{"formula": "Ge2Te", "sg": "Pmmn", "xc": "r2SCAN+rVV10", "net magnetic moment μ [μ_B/atom]": 0.0}
{"formula": "monoclinic PbAlF7", "sg": "P21, No. 4", "xc": "r²SCAN", "net magnetic moment μ [μ_B/atom]": 0.0}
{"formula": "monoclinic Mg3SbP", "sg": "P21/m, No. 11", "xc": "r2SCAN+rVV10", "net magnetic moment μ [μ_B/atom]": 0.0}
{"formula": "triclinic Cu3NiO5", "sg": "P1, No. 1", "xc": "r2SCAN+U", "net magnetic moment μ [μ_B/atom]": 0.1}
{"formula": "orthorhombic Co7Ge", "sg": "Cmce, No. 64", "xc": "r²SCAN", "net magnetic moment μ [μ_B/atom]": 1.5}
{"formula": "monoclinic Hg2S2O7", "sg": "P2, No. 3", "xc": "r²SCAN", "net magnetic moment μ [μ_B/atom]": 0.0}
{"formula": "orthorhombic CaTiC", "sg": "Cmcm, No. 63", "xc": "r²SCAN", "net magnetic moment μ [μ_B/atom]": 0.0}
{"formula": "monoclinic Fe5V4O15", "sg": "C2/c, No. 15", "xc": "r2SCAN+U", "net magnetic moment μ [μ_B/atom]": 0.0}
{"formula": "orthorhombic Pd2TiO6", "sg": "Cmmm, No. 65", "xc": "r2SCANh", "net magnetic moment μ [μ_B/atom]": 0.0}
{"formula": "orthorhombic Ta2ON2", "sg": "Pca21, No. 29", "xc": "r²SCAN", "net magnetic moment μ [μ_B/atom]": 0.0}
{"formula": "rhombohedral Ba6Ni3ScHfOsO18", "sg": "R3m, No. 160", "xc": "r²SCAN", "net magnetic moment μ [μ_B/atom]": 0.0}
{"formula": "monoclinic LuCuS2", "sg": "P21/c, No. 14", "xc": "r2SCAN+rVV10", "net magnetic moment μ [μ_B/atom]": 0.0}
{"formula": "monoclinic Bi2IrO5", "sg": "P21/c, No. 14", "xc": "r2SCAN+rVV10", "net magnetic moment μ [μ_B/atom]": 0.0}
{"formula": "monoclinic LiMn6O12", "sg": "P2/m, No. 10", "xc": "HSE", "remark": "the magnetic order is undecided", "net magnetic moment μ [μ_B/atom]": 0.4}
{"formula": "Co12Ni10PtB6", "sg": "Fm-3m", "xc": "r²SCAN", "net magnetic moment μ [μ_B/atom]": 0.8}
{"formula": "Ti2CN4", "sg": "Pnma", "xc": "r2SCAN+rVV10", "net magnetic moment μ [μ_B/atom]": 0.0}
{"formula": "Mn8InGa", "sg": "I4/mmm", "xc": "r²SCAN", "net magnetic moment μ [μ_B/atom]": 0.0}
{"formula": "orthorhombic Ag2Zn2O5", "sg": "Pna21, No. 33", "xc": "r²SCAN", "net magnetic moment μ [μ_B/atom]": 0.0}
{"formula": "orthorhombic Cs2NaBi", "sg": "Cmcm, No. 63", "xc": "r²SCAN", "net magnetic moment μ [μ_B/atom]": 0.0}
{"formula": "cubic Sr3SnOSe4", "sg": "Pa-3, No. 205", "xc": "r²SCAN", "net magnetic moment μ [μ_B/atom]": 0.0}
{"formula": "orthorhombic MnIn2Te3Se", "sg": "Pmm2, No. 25", "xc": "r2SCAN+rVV10", "net magnetic moment μ [μ_B/atom]": 0.0}
{"formula": "orthorhombic ScPdB", "sg": "Fmmm, No. 69", "xc": "r²SCAN", "net magnetic moment μ [μ_B/atom]": 0.0}
{"formula": "cubic FePt6Cu", "sg": "Fm-3m, No. 225", "xc": "r²SCAN", "net magnetic moment μ [μ_B/atom]": 0.6, "measured": "FePt6Cu (alloy, Pm-3m): saturation moment per atom = 0.5125 μB (5 K, SQUID magnetization at 5 T)"}
{"formula": "trigonal InAl2TiO6", "sg": "P-31m, No. 162", "xc": "r2SCAN+U", "net magnetic moment μ [μ_B/atom]": 0.0}
{"formula": "tetragonal HfInGa2", "sg": "I4/mmm, No. 139", "xc": "r²SCAN", "net magnetic moment μ [μ_B/atom]": 0.0}
{"formula": "monoclinic IrV2O5", "sg": "Cc, No. 9", "xc": "r2SCAN+U", "net magnetic moment μ [μ_B/atom]": 0.4}
{"formula": "hexagonal Zn3O", "sg": "P-6m2, No. 187", "xc": "r²SCAN", "net magnetic moment μ [μ_B/atom]": 0.0}
{"formula": "triclinic Ni2NbO5", "sg": "P1, No. 1", "xc": "r2SCAN+U", "remark": "the magnetic order is undecided", "net magnetic moment μ [μ_B/atom]": 0.0}
{"formula": "rhombohedral MnPoO3", "sg": "R-3, No. 148", "xc": "r2SCAN+U", "net magnetic moment μ [μ_B/atom]": 0.0}
{"formula": "hexagonal Ba3MnAsF5", "sg": "P63mc, No. 186", "xc": "r2SCAN+U", "net magnetic moment μ [μ_B/atom]": 0.0}
{"formula": "Cu2As2O7", "sg": "Fdd2", "xc": "r2SCAN+U", "net magnetic moment μ [μ_B/atom]": 0.0}
{"formula": "monoclinic TlFeO2", "sg": "P21, No. 4", "xc": "r2SCAN+U", "net magnetic moment μ [μ_B/atom]": 0.0}